Within hybrid DFT (HSE06), Al₄Se₃S₃ (P1) is found to have a mean bond length at the S site for 2-fold coordination of 2.300 angstrom.

Be3ZnS3Se (P3m1) was studied in MACE-MPA-0 (machine-learned potential), where its incompressibility equals 82 GPa.

VZr₃C₄ (Cmmm) was studied in hybrid DFT (HSE06) (remark: without LO-TO splitting), where its ω_max(Γ) equals 758 cm^-1.

Within hybrid DFT (HSE06), CdLiNaO₂ (P3m1) (+1.5% biaxial strain in the (11-20) plane) is found to have a calculated band gap Eg of 2.38 eV.

Zn₃CdS₄ (Amm2) (-1.6% biaxial strain in the (001) plane) was studied in B3LYP, where its calculated band gap Eg equals 3.11 eV. As measured, Cd0.25Zn0.75S (alloy, P63mc) has a band gap of 3.2 eV (film, optical absorption).

Al₂Ga₃P₃N₂ (R3m) was studied in hybrid DFT (HSE06) (remark: doubtful: it includes the strain energy of another functional's geometry), where its E_f equals -0.40 eV/atom.

Within DFT (PBEsol), In₂SiS (R3̄m) is found to have an E_f of -0.06 eV/atom.

Within r2SCAN+rVV10, TaB₂ (R3̄m) is found to have an electronic DOS in a window of about ±0.2 eV centered on the Fermi energy of 0.363 states/eV per atom and an average electron speed at the Fermi level of 6.258 10⁵ m/s.

CuAu-type InCuS₂ was studied in SOGGA, where its incompressibility equals 79 GPa. Experiment gives InCuS2 (I-42d) a bulk modulus of 75 GPa.

Within rVV10, ZrTiSeTe₃ (P3m1) is found to have an incompressibility of 34 GPa.

Within DFT (r2SCAN), GaBNP (P3m1) (-4.5% biaxial strain in the (10-10) plane, other dimensions held) is found to have a calculated minimum direct band gap of 0.842 eV.

Within HSE06+D3(BJ), Au₂BrI (P4̄2₁m) is found to have a lowest zone-center optical phonon frequency (negative if imaginary) of 23.79 cm^-1.

Within DFT (r2SCAN), Tl₂VF₄ (I4/mmm) (+2.4% biaxial strain in the (001) plane) is found to have a unit-cell edge length a of 4.232 angstrom, a c of 13.70 angstrom, a mass density of 7.252 g/cc, a mean nearest-neighbor separation of 2.271 angstrom, a shortest V nearest-neighbour distance of 2.055 angstrom and a maximum first-shell V–neighbour separation r_max of 2.116 angstrom.

Ba2Se5S (C2) was studied in r2SCAN+D3(BJ) (remark: doubtful), where its average electronic part of the relative permittivity equals 5.515 and its orientationally averaged refractive index in the long-wavelength limit equals 2.348.

Within DFT (PBEsol), cristobalite-type AlPO₄ (I4̄) is found to have a calculated minimum direct band gap of 5.766 eV.

Within WC, SnCuZr (P6₃mc) is found to have an electronic DOS in a window of about ±0.2 eV centered on the Fermi energy of 0.399 states/eV per atom.